First-principles data

| formula | space group | case | theory | remark | result | experiment |
|---|---|---|---|---|---|---|
| double perovskite Ba2YSbO6 | Fm-3m | - | PBEsol, on the structure from HSE06 | - | clamped-ion dielectric permittivity within GGA-PBEsol 4.32 | - |
| Mg2InAsN4 | Pmn21 | temperature: 300, grain: 20, mass of: As, mass: 121.8 | Boltzmann equation in the hybrid HSE06, with As's mass set to 121.8 | - | average lattice thermal conductivity at 300 K for a grain size of 20 nm (BTE, HSE06, atomic mass of one element changed) 5.80 W/m-K | - |
| AgSbTe | Pnma | - | r2SCAN+rVV10 | - | cell volume per atom 32.6 Å^3/atom | - |
| AgHg6F12 | R-3 | - | Boltzmann equation in r2SCAN | - | mean phonon Γ/ω (r2SCAN, 300 K) 18.6 % | - |
| YTlP₂Se₆ | P2₁ | (10-2)-oriented surface | r2SCAN+rVV10 | - | surface energy 0.38 J/m² | - |
| AlW₅ | Cmmm | - | revTPSS | - | calculated density 16.93 g/cm3; D(EF) 0.46 per eV per atom | - |
| GeSiTe₃ | P-1 | - | r²SCAN | - | bulk modulus K 8 GPa | - |
| YFeSi | P4/nmm | - | r²SCAN | - | heat of formation -0.55 eV atom⁻¹ | - |
| SnPtS | P2₁3 | - | HSE06 | - | HSE06 hole complexity factor 6.6; minimum effective mass of holes over all directions at the HSE06 level 0.36 m₀; HSE06 hole effective mass along the heaviest direction 0.36 m₀; smallest HSE06 direct gap between the top two valence bands near the band edge 0.31 eV; assured HSE06 complexity factor for holes 6.6; assured HSE06 hole DOS effective mass 1.26 m₀ | - |
| Sc₂O₂Se | P-3m1 | (01-12)-oriented surface | r²SCAN | - | surface energy 0.81 J/m² | - |
| ordered K₁.₅Na₀.₅CrO₄ | C2/c | (310)-oriented surface, treated as non-magnetic | r²SCAN | - | ionisation energy 6.71 eV | - |
| Ti₂Zr₂C₃ | C2/m | (101)-oriented surface | r²SCAN | - | E_vac − EF 3.47 eV | - |
| bismuth tantalate | Pbcn | - | HSE06 | - | computed Eg 4.06 eV | BiTaO4 (P-1): band gap = 3.06 eV (powder, UV-vis diffuse reflectance) |
| diplatinum silicide | I4/mmm | - | r2SCAN, quasi-harmonic to first order | - | αV/3 at 300 K (r2SCAN) 8.2 10⁻⁶/K; r²SCAN mean coefficient of linear thermal expansion (CLTE) between 300 and 1000 K 8.7 10⁻⁶/K; r2SCAN-calculated mean Grüneisen constant at 300 K 2.19; r2SCAN thermal pressure coefficient at 300 K 5.41 MPa/K | - |
| MnP-type nickel germanide | - | - | r2SCAN, from the Fermi surface | - | average unscreened plasma frequency 5.17 eV | - |
| AlZn₂NaS₄ | Pmn2₁ | - | r2SCAN+rVV10 | - | total magnetic moment per atom 0.00 μB/atom | - |
| beta-HfB₂O₅ | - | - | Boltzmann equation in r2SCAN | - | ratio of coherence conductivity κc to total lattice thermal conductivity κL at 300 K (BTE with the r2SCAN functional) 3.54 %; ratio of largest to smallest principal lattice thermal conductivity at 300 K from the phonon Boltzmann equation at the r²SCAN level 1.29; 300 K lattice thermal conductivity (LTC) in the lowest-κ direction from r2SCAN Boltzmann transport calculations 11.76 W/m-K; r2SCAN BTE mode-averaged phonon linewidth normalized by frequency at 300 K 0.88 %; orientationally averaged κ_lat at 300 K from r2SCAN 12.94 W/m-K | - |
| ordered In₁.₅Al₀.₅O₃ | R3 | temperature: 300 | Boltzmann equation in r2SCAN | - | BTE-calculated mean phonon thermal conductivity κph at 300 K using the r²SCAN functional 10.37 W/m-K; 300 K lattice thermal conductivity (LTC) in the lowest-κ direction from r2SCAN Boltzmann transport calculations 10.26 W/m-K; ratio of largest to smallest principal lattice thermal conductivity at 300 K from the phonon Boltzmann equation at the r²SCAN level 1.02; mean phonon Γ/ω (r2SCAN, 300 K) 1.7 % | - |
| RbCuMnS2 | I-4m2 | - | r²SCAN | - | bulk modulus K 38 GPa | - |
| Zn₂NI | Pnma | - | r²SCAN | - | cell volume per atom 19.8 Å^3/atom | - |
| MgP₂ | I4₁22 | - | r²SCAN | - | computed Eg 1.58 eV | - |
| Zr₅Ge₄ | P4₁2₁2 | (110)-oriented surface | r²SCAN | - | E_vac − EF 4.23 eV | - |
| Zn₄P₆S₁₈ | C2/m | - | r2SCAN+rVV10 | - | computed Eg 1.97 eV | - |
| ReTb₃B₇ | Cmcm | - | r2SCAN with the coupling to phonons | - | electronic specific heat coefficient γ calculated with r2SCAN 13.85 mJ/(mol K²) | - |
| Sn₅Pd₃Na₂ | Cmc2₁ | - | r²SCAN | - | modulus of rigidity 20 GPa; modulus of elasticity in tension 54 GPa | - |
| V₃TiO₉ | Cc | - | r2SCAN+U | - | calculated density 2.85 g/cm3; energy relative to competing phases 46 meV/atom | - |
| Co₅Fe₄ | I4/mmm | - | r2SCAN, for the best-conducting or the mean polarisation | above a zero of ε1 at 2.27 eV that is too damped to count | energy of the lowest-lying plasmon mode for the most conducting or the mean polarization 6.93 eV | - |
| BaCu4As2 | R-3m | (0001) surface | r2SCAN+rVV10 | - | E_vac − EF 2.14 eV | - |
| AlMg₂CuSe₄ | I-42m | - | TASK | - | computed difference between the minimum direct gap and the fundamental gap with the TASK functional 0.00 eV | - |
| karrooite (magnesium dititanate) | - | - | r²SCAN | - | wavenumber of the strongest IR band 421 cm⁻¹; band strength A of the most intense infrared absorption 3464 km/mol per formula unit; summed intensity of all IR-active modes per unit volume 126.99 km/mol per Å³; fraction of the total IR intensity in the strongest line 30 %; maximum phonon frequency ω_max at the Gamma point (no NAC) 790 cm⁻¹ | highest zone-centre phonon = 784 cm⁻¹ (at room temperature, by Raman spectroscopy, on a powder) |
| chalcopyrite magnesium silicon phosphide | I-42d | temperature: 300, mass of: Mg, mass: 112.4 | Boltzmann equation in r2SCAN, with Mg's mass set to 112.4 | - | Tr(κph)/3 at T = 300 K from the phonon Boltzmann equation at the r2SCAN level, with one atomic species assigned a different mass 14.35 W/m-K; r2SCAN Boltzmann-transport lattice thermal conductivity κl along the best-conducting direction at 300 K after mass substitution on one element 15.21 W/m-K; smallest principal component of the lattice thermal conductivity tensor at 300 K from the Boltzmann transport equation with r²SCAN and a modified mass for one element 12.61 W/m-K; κL,max/κL,min at 300 K (r²SCAN, BTE, mass of one element modified) 1.21; κ_lat (avg., isotopically pure, 300 K, r2SCAN-BTE, mass of one element modified) 15.81 W/m-K; mean phonon Γ/ω at 300 K (r2SCAN BTE, atomic mass of one species altered) 0.63 % | - |
| AlFe₃Si₂ | P6/mmm | - | r²SCAN | - | total magnetic moment per atom 0.00 μB/atom | - |